| Compound | Space group | Case | expt. | Method | V/N [Å3/atom] |
|---|---|---|---|---|---|
| antifluorite Li2Te | - | +1.2% [111] uniaxial strain | unstrained Li2Te (Fm-3m): volume = 22.93 Å³/atom (diffraction) | DFT (PBEsol) | 23 |
| AlBP2 | P-4m2 | pressurized to 10 GPa | - | DFT (PBEsol) | 15 |
| B1 SY | - | pressurized to 0.5 GPa | SY (Fm-3m) at ambient pressure: volume = 20.65 Å³/atom (diffraction) | DFT (PBEsol) | 20 |
| hexagonal close-packed Lu | - | +1% [0001] uniaxial strain | unstrained Lu (P63/mmc): volume = 29.50 Å³/atom (diffraction) | DFT (r2SCAN) | 29 |
| cubic CNb | - | -1.6% isotropic strain within the (001) plane | unstrained CNb (Fm-3m): volume = 11.16 Å³/atom (diffraction) | DFT (r2SCAN) | 11 |
| zinc-blende SZn | - | -3% isotropic strain within the (001) plane | unstrained SZn (F-43m): volume = 19.78 Å³/atom (diffraction) | DFT (PBEsol) | 19 |
| zinc-blende BeS | F-43m | +1.6% uniaxial strain along [111] | - | DFT (PBEsol) | 14 |
| ScAuSi | F-43m | - | ScAuSi (P-6m2): volume = 17.42 Å³/atom (diffraction) | DFT (r2SCAN) | 20 |
| α-GeTe | R3m | -2% biaxial strain in the (0001) plane | unstrained GeTe (Fm-3m): volume = 27.27 Å³/atom (diffraction) | DFT (r2SCAN) | 28 |
| zinc-blende BeSe | F-43m | +2.4% uniaxial strain along [110] | - | GFN1-xTB (tight binding) | 17 |
| Al2As3In | P3m1 | - | - | PBE+D3(BJ) | 25 |
| Br2Cl4Cs2Sn | I4/mmm | - | - | DFT (PBEsol) | 32 |
| ordered PbS0.5Te0.5 | R-3m | - | - | PET-OMAD-S (machine-learned potential) | 29 |
| LiPd2Sn | Fm-3m | - | volume = 15.36 Å³/atom (diffraction) | DFT (LDA) | 15 |
| KRbTe | F-43m | - | - | DFT (LDA) | 45 |
| YGaN2 | P3m1 | -1% biaxial strain in the (0001) plane | - | DFT (PBE) | 15 |
| hexagonal Na3Sb | - | - | volume = 29.48 Å³/atom (diffraction) | PET-OMat-S (machine-learned potential) | 30 |
| Li2AlGaTe4 | I-4 | - | - | DFT (LDA) | 28 |
| rock-salt HfN | - | - | volume = 11.53 Å³/atom (diffraction) | DFT (r2SCAN) | 12 |
| ordered LiBr0.5Cl0.5 | P4/mmm | - | - | DFT (PBE) | 19 |
| SrGaGeH | P3m1 | +1% biaxial strain in the (0001) plane | - | DFT (LDA) | 18 |
| CHfMoNb | P-6m2 | - | - | DFT (PBE) | 16 |
| Hg2ZnSe3 | P3m1 | - | - | DFT (r2SCAN) | 27 |
| Nowotny–Juza LiPZn | - | -1.5% [111] uniaxial strain | unstrained LiPZn (F-43m): volume = 16.08 Å³/atom (diffraction) | r2SCAN+rVV10 | 15 |